DFT results

rev-vdW-DF2 gives ZnTeO3 (Pnma) (remark: doubtful: it includes the strain energy of another functional's geometry) an energy of formation of -1.30 eV/atom. Experiment gives ZnTeO3 (Pbca) a formation enthalpy of -717.4 kJ/mol (crystalline). PBEsol predicts that hexagonal Mg2RhSi (P6_3/mmc) has a volume of 16.5 Å³/atom. r2SCAN+D3(BJ)-ATM+SOC gives a calcium atom occupying a lanthanum lattice site (Ca_La) in orthorhombic LaYAuSi3 (Fmmm) (1/4 substitution) a density of states within about 0.4 eV of the Fermi level of 0.328 states/eV per atom. vdW-DF3-opt1 gives a (11-20) film of Mg4Pt2GaGe (about 11 Å thick (on the ordered crystal's own axes), with Hg for the outermost Mg) a work function of 4.73 eV. PBEsol predicts that an arsenic atom occupying a selenium lattice site (As_Se) (next to 3 Cd and 1 Mg) in tetragonal MgCd6ZnSe8 (I-4m2) (1/16 substitution) has a substitution energy of 2.21 eV. PBEsol gives hexagonal ordered Ba0.5Ca0.5As(11-20) surface (P-6m2) (film thickness 7.1 Å) (remark: doubtful) a work function of 2.65 eV. PET-OMat-S (machine-learned potential) gives monoclinic V2CuAu3 (Pm) an elastic Debye temperature of 228.2 K. r2SCAN+D3(BJ) gives trigonal MgZn2N2(10-11) surface (P-3m1) (film thickness 10.2 Å) an ionization energy of 3.78 eV. HSE06 gives orthorhombic LuSeO3Cl (Pnma) a lattice constant a of 7.369 Å, a lattice constant b of 6.846 Å and a lattice constant c of 8.636 Å. As measured, it has a = 7.146, b = 6.818, c = 8.64 Å (on the paper's own axes). LDA gives Cd substituting for Ga in ScZnGaO4 (Imma) (1 in 4) (remark: doubtful: it includes the strain energy of another functional's geometry) a substitution energy of 4.00 eV. r2SCAN gives hexagonal aluminium diboride(10-11) surface (P6/mmm) (film thickness 18.3 Å) a mean distance to the nearest neighbour of 1.912 Å, a distance between the film's outermost nuclei of 16.60 Å and a shortest distance between two atoms of 1.704 Å. r2SCAN predicts that monoclinic Na2CrF4(0 1 0) surface (P2_1/c) (film thickness 18.7 Å) has an electron affinity of 0.98 eV.